Tl2Ga2S2TeSe [Pm]
functional: PBEsol+D3(BJ)
remark: doubtful: it includes the strain energy of another functional's geometry
energy of formation: -0.34 eV per atom

hcp Au, uniaxially strained by -1% along [11-20]
functional: hybrid DFT (HSE06)
remark: doubtful: the k-mesh, or the interpolation on it, may be too coarse; without LO-TO splitting
top optical phonon: 142 cm⁻¹

hexagonal NbSi2
functional: hybrid DFT (HSE06)
theoretical band gap: 0.00 eV
experiment: band gap 0 eV (a metal, no gap)

MgCdS2 [P-4m2], -1.2% biaxial strain in the (001) plane
functional: B3LYP
theoretical smallest direct gap: 3.439 eV

tetragonal CuZn2AlSe4 [I-42m, #121]
functional: DFT (PBEsol)
elastic Debye temperature: 285.5 K

hexagonal Ti4AlSiC2 [P-6m2, #187]
functional: DFT (PBEsol)
energy of formation: -0.83 eV per atom

orthorhombic CsRbLi4Sb2 [Pmm2, #25]
functional: mBJ
remark: doubtful
hole mass (harmonic mean over directions): 0.500 m_e

tetragonal MnGa2Se4 [I-4, #82], -1.2% biaxial strain parallel to (001)
functional: PET-OMat-S (machine-learned potential)
energy relative to the unstrained cell: 0.975 meV/atom
mean in-plane stress, positive in tension: -0.511 GPa

cubic Ag3Cu [Pm-3m, #221]
functional: hybrid DFT (HSE06)
energy of formation: 0.06 eV per atom

orthorhombic Cu2GeSe3
functional: DFT (r2SCAN)
longest distance from Ge to its first shell of neighbours: 2.505 Å

rhombohedral In2Ga2Al3P7 [R3m, #160]
functional: hybrid DFT (HSE06)
theoretical smallest direct gap: 1.943 eV

trigonal SnPtS2Se2 [P-3m1, #164], (0001) biaxial strain, ε∥ = +2%, ε⊥ = 0
functional: DFT (LDA)
remark: doubtful: the gap is so narrow that the bands may be crossed or inverted
theoretical band gap: 0.04 eV

tetragonal W4PdSi5 [P4/mmm, #123]
functional: PET-MAD-S 1.6 (machine-learned potential)
bulk modulus: 217 GPa

CsRbV2N4 [F-43m]
functional: DFT (PBEsol)
shear modulus (Hill average): 40.74 GPa
Young's modulus (Hill average): 109.0 GPa
highest zone-centre vibration of the computed cell: 1055 cm⁻¹
energy of mixing from RbVN2 and CsVN2 in the I-42d structure: 1.938 meV/atom
Poisson's ratio (Hill average): 0.338
longitudinal speed of sound in a polycrystal: 6.116 km/s

trigonal ScGaAl2N4 [P3m1, #156]
functional: PET-OMat-S (machine-learned potential)
energy of formation: -1.22 eV per atom

MnZn3Te4 [P-42m]
functional: r²SCAN+rVV10
net moment: 0.00 μB per atom

monoclinic Ca5SeS3Te [Cm, #8]
functional: DFT (r2SCAN)
density: 3.264 g/cm³
mean distance to the nearest neighbour: 2.841 Å
lattice constant a: 13.12 Å
lattice constant b: 5.922 Å
lattice constant c: 9.295 Å
β of the conventional cell: 134.9 °

monoclinic Ag2Br3Cl [Pm, #6]
functional: rVV10
lowest optical phonon at the zone centre (negative if imaginary): 30.52 cm⁻¹

CsRb2TaTe4 [I-42m]
functional: r²SCAN+D3(BJ)
energy of formation: -0.96 eV per atom

tetragonal HfRh2Ni [P4/mmm, #123]
functional: DFT (PBEsol)
lowest optical phonon at the zone centre (negative if imaginary): 137.3 cm⁻¹

tetragonal PdCd2 [I4/mcm, #140]
functional: DFT (PBEsol)
volume: 19.1 Å³ per atom

GePTe3 [R-3], +1.5% biaxial strain in the (0001) plane
functional: rVV10
energy relative to the unstrained cell: 2.884 meV/atom
mean in-plane stress, positive in tension: 0.974 GPa

LiHfRhSn [F-43m]
functional: vdW-DF3-opt1
remark: without LO-TO splitting
top optical phonon: 390 cm⁻¹

Sc4PdAu3Ag4 [Imm2]
functional: DFT (r2SCAN)
mean distance from Pd to its 10 nearest neighbours: 2.882 Å

cubic Ag3AsSe4 [P-43m, #215]
functional: PET-OMAD-S (machine-learned potential)
volume: 25.2 Å³ per atom

cubic Ta2NbRu [Fm-3m, #225]
functional: DFT (r2SCAN)
density of states within about 0.2 eV of the Fermi level: 0.610 states/eV per atom
mean Fermi velocity: 4.873 10⁵ m/s
shear modulus (Hill average): 92.82 GPa
Young's modulus (Hill average): 245.9 GPa
elastic constant C11: 400.5 GPa
elastic constant C12: 150.1 GPa

tetragonal NbCu2 [I4/mmm, #139], in the unit cell of NbNi2
functional: vdW-DF3-opt1
remark: without LO-TO splitting
top optical phonon: 298 cm⁻¹

tetragonal K2MgGeSe4 [I-42m, #121], +1.2% biaxial strain parallel to (110)
functional: DFT (PBEsol)
lowest optical phonon at the zone centre (negative if imaginary): 76.69 cm⁻¹
mean electronic relative permittivity: 5.427
long-wavelength refractive index (mean over directions): 2.329

trigonal Mo4S5Se3 [P3m1, #156]
functional: PBEsol+DMFT
theoretical band gap: 0.27 eV

chalcopyrite CuGaS2 [I-42d, #122]
functional: MACE-MPA-0 (machine-learned potential)
lowest optical phonon at the zone centre (negative if imaginary): 79.85 cm⁻¹

orthorhombic Hf3NbN4 [Pmm2, #25]
functional: AM05
density of states within about 0.2 eV of the Fermi level: 0.586 states/eV per atom

Ta2WTiC4 [Cmmm]
functional: MACE-MPA-0 (machine-learned potential)
shear modulus (Hill average): 198.1 GPa
Young's modulus (Hill average): 499.8 GPa
Poisson's ratio (Hill average): 0.262
longitudinal speed of sound in a polycrystal: 7.026 km/s
transverse speed of sound in a polycrystal: 3.992 km/s
elastic Debye temperature: 599.3 K